r2SCAN run on Li3OCl [Pm-3m] finished: ρ_calc = 2.10 g/cm^3, decomposition energy ΔE_d (compound minus competing phases) = 25 meV atom⁻¹, atomisation energy per atom = 3.77 eV/atom
r2SCAN run on FeGa intermetallic [Pm-3m, #221], no spin finished: volume = 11.6 Å3/atom [measured: FeGa (R-3m): volume = 13.33 Å³/atom (diffraction)]